DFT results

[LDA] NbTaY2O8 [P2], at 8 GPa: volume per atom = 11.2 Å³/atom
[EAM (force field)] NiCu2Al5 [Pmm2] (remark: doubtful: it relaxed to a cell whose proportions differ from the given one's by over 8%): volume per atom = 14.9 Å³/atom
[PBEsol] GaAlIn2O6 [Cm], -0.75% biaxial strain in the (001) plane: volume per atom = 12.0 Å³/atom
[rigid-ion Morse (force field)] Mg2SnTiO6 [P4/mmm]: volume per atom = 11.9 Å³/atom
[PET-MAD-S 1.6 (machine-learned potential)] VTaSe5 [I4mm]: volume per atom = 37.0 Å³/atom
[PBE] W3Mo2N5 [P-6m2]: volume per atom = 10.3 Å³/atom
[LDA] Sn4Cu3Au4Pd [C2/m], at 1.5 GPa: volume per atom = 17.2 Å³/atom
[EAM (force field)] PtCo2Ni [P3m1], -1.6% uniaxial strain along [1-100]: volume per atom = 11.8 Å³/atom
[PBE] Li2AgAlN2 [Pmn21], at 3 GPa: volume per atom = 10.4 Å³/atom
[PBE] ZnIn2SnO6 [P-6m2]: volume per atom = 13.3 Å³/atom
[SCAN] HfMg4SiO8 [C2/m], -2% uniaxial strain along [010]: volume per atom = 10.4 Å³/atom
[PBE] InP3O9 [Cc], +0.8% biaxial strain in the (001) plane: volume per atom = 14.1 Å³/atom [measured: unstrained InP3O9 (Cc): volume = 13.12 Å³/atom (diffraction)]
[PET-MAD-S 1.6+D3(BJ) (machine-learned potential)] Ga8P3As5 [R3m]: volume per atom = 21.5 Å³/atom
[MACE-MPA-0 (machine-learned potential)] Ni3Pt3Fe2 [C2/m]: volume per atom = 13.3 Å³/atom
[SCAN] SiPb [Pm-3m]: volume per atom = 23.2 Å³/atom
[PET-OMat-S (machine-learned potential)] PbTiSrBaO6 [Pmm2], +1.6% biaxial strain in the (001) plane: volume per atom = 15.0 Å³/atom
[PBE+D3(BJ)] SnZnN2 [P-6m2]: volume per atom = 14.9 Å³/atom
[SevenNet-l3i5 (machine-learned potential)] NaLiTiCoO4 [Cm]: volume per atom = 10.4 Å³/atom
[SevenNet-l3i5 (machine-learned potential)] Hf3ZrO8 [I-42m]: volume per atom = 11.4 Å³/atom
[MACE-MPA-0 (machine-learned potential)] Nb3TaS8 [P2/m], -0.75% biaxial strain in the (001) plane (remark: doubtful: it relaxed to a cell whose proportions differ from the given one's by over 8%): volume per atom = 20.3 Å³/atom
[LDA] KCl [Fm-3m], at 3 GPa: volume per atom = 25.3 Å³/atom [measured: KCl (Fm-3m) at ambient pressure: volume = 31.15 Å³/atom (diffraction)]
[r2SCAN] HfZrSi2O8 [C222]: volume per atom = 11.3 Å³/atom
[MACE-MPA-0 (machine-learned potential)] ZrHfCaBaO6 [Pmmm]: volume per atom = 14.6 Å³/atom
[MACE-MPA-0+D3(BJ) (machine-learned potential)] Al3GaO6 [R3]: volume per atom = 8.9 Å³/atom